First-principles data

With r2SCAN+D3(BJ)-ATM, we obtain for cubic BeMg3Te4 [P-43m, no. 215] a relative permittivity εr (electronic contribution, averaged over directions) of 5.445, a long-wavelength refractive index n∞ averaged over polarisation directions of 2.333 and a Δn (ne − no) of 0.000. With PBEsol, we obtain for orthorhombic Ti3NiPd2Ge3 [Amm2, no. 38] (uniaxially strained by +3% along [100]) a DOS within ~0.2 eV of EF of 0.620 states/eV per atom, a strain energy of 5.956 meV atom⁻¹ and a tension-positive uniaxial stress of 4.332 GPa. With N12-SX, we obtain for CaMg2S3 [Immm] a calculated band gap of 4.15 eV. Calculations on trigonal Ni2CuAl2 [P3m1, no. 156] with PBEsol yield a c33 of 302.4 GPa, a c44 of 39.76 GPa, a directionally averaged bare plasma frequency of 6.149 eV, a free-carrier plasma energy in the ab plane of 6.750 eV, an unscreened plasma frequency along c of 4.726 eV and a product of resistivity and electron mean free path, averaged over directions of 8.159 10⁻¹⁶ Ω m². With evGW0@r2SCAN, we obtain for BeHg3S4 [I-42m] a calculated smallest direct gap of 1.376 eV. With PBEsol, we obtain for rhombohedral Lu2YAlO6 [R-3, no. 148] (remark: without LO-TO splitting) a maximum zone-center phonon frequency (no LO-TO splitting) of 652 cm⁻¹. With PBEsol+SOC, we obtain for half-Heusler HfPdSn (under 0.5 GPa) a calculated smallest direct gap of 1.016 eV. Experiment gives unstrained HfS3 (ZrSe3 type, P21/m) an optical gap of 2.8 eV (optical absorption). With DD-RSH-CAM, we obtain for monoclinic HfS3 (hafnium trisulfide) [P2_1/m, no. 11] ([100] axis strained by +3%, remaining dimensions unchanged) a calculated band gap of 2.21 eV. Calculations on cubic Ti5Mo3 [Im-3m, no. 229] with MACE-MPA-0 (machine-learned potential) yield a vL (polycrystal) of 4.130 km s⁻¹, an isotropic aggregate VS of 1.095 km s⁻¹ and a Debye temperature from elastic constants of 147.5 K. With AM05, we obtain for orthorhombic ordered Cs0.5Li0.5S [Imm2, no. 44] a calculated smallest direct gap of 2.004 eV. With HSE12s, we obtain for hexagonal Ti4AlC2S [P-6m2, no. 187] a DOS within ~0.2 eV of EF of 0.192 states/eV per atom, an arithmetic mean of the Voigt and Reuss shear moduli of 147.2 GPa, a Young's modulus (Voigt–Reuss–Hill average) of 344.9 GPa, a c11 of 377.6 GPa, a c12 of 77.65 GPa and a c13 of 80.15 GPa. Calculations on rhombohedral In2Ga2S3Se [R3m, no. 160] with SevenNet-0+D3(BJ) (machine-learned potential) yield a c44 of 7.45 GPa and a Hill-averaged Poisson ratio of 0.303. Calculations on MnFeNiGa [F-43m] with MACE-MPA-0 (machine-learned potential) yield an arithmetic mean of the Voigt and Reuss shear moduli of 67.07 GPa, a Young's modulus (Voigt–Reuss–Hill average) of 175.7 GPa, a c11 of 184.0 GPa, a c12 of 138.9 GPa, a c44 of 133.5 GPa and a Hill-averaged Poisson ratio of 0.310. With HSE06, we obtain for monoclinic CdZn2SSe2 [Cm, no. 8] (uniaxially strained by +1% along [100]) a calculated smallest direct gap of 2.086 eV. As measured, unstrained Ag3Sn (Pmmn) has a band gap of 0 eV (a metal, no gap). Calculations on epsilon-Ag3Sn [Pmmn, no. 59] (uniaxially strained by +1.5% along [010]) with HSE06 yield a calculated band gap of 0.00 eV. Calculations on cubic RbTaF6 (rubidium hexafluorotantalate) [Fm-3m, no. 225] with LDA yield a calculated band gap of 6.68 eV. In the lab, Mn3Ir (Pm-3m) shows a = 3.77 Å. In the lab, Mn3Ir (L12 (AuCu3 type), Pm-3m) shows a density of 11070 kg/m³. With PBEsol, we obtain for cubic Mn3Ir [Pm-3m, no. 221] a crystal density of 13.01 g cm⁻³, a mean nearest-neighbour (NN) spacing of 2.526 Å, a unit-cell parameter a of 3.572 Å and a mean distance between the iridium site and the 12 closest atoms of 2.526 Å. With r2SCAN, we obtain for tetragonal SrMgO2 [P4/nmm, no. 129] (remark: without LO-TO splitting) a maximum zone-center phonon frequency (no LO-TO splitting) of 631 cm⁻¹. Calculations on rhombohedral ordered InP0.875As0.125 [R3m, no. 160] with PBEsol yield a bulk modulus B0 of 65 GPa. Calculations on cubic KBaHgAs [F-43m, no. 216] with PBEsol yield a min. optical phonon freq. at Γ (imag. as negative) of 54.28 cm⁻¹ and a Δn (ne − no) of 0.000. Calculations on KBrF2 [P63/mmc] with PET-MAD-S 1.6 (machine-learned potential) yield a min. optical phonon freq. at Γ (imag. as negative) of -27.87 cm⁻¹. When unstrained Ba3V2O8 (rhombohedral, R-3m) is measured, the optical gap is 4.0 eV (fundamental absorption boundary, optical absorption). Calculations on Ba3V2O8 [R-3m] (+1.5% uniaxial strain along [1-100]) with HSE06 yield a calculated smallest direct gap of 5.537 eV. With PBEsol, we obtain for In6AlP5As2 [R3m] a min. optical phonon freq. at Γ (imag. as negative) of 28.76 cm⁻¹, an average κL at 300 K of 23.28 W m-1 K-1, a lattice contribution to the thermal conductivity normal to the c axis at 300 K of 26.16 W m-1 K-1, a c-axis lattice thermal conductivity at 300 K of 17.52 W m-1 K-1 and a direction-averaged lattice contribution to the thermal conductivity at 300 K with every element isotopically pure of 23.36 W m-1 K-1. Calculations on tetragonal TiCo2Al2 [I4/mmm, no. 139] with optB86b-vdW yield a formation energy of -0.33 eV per atom.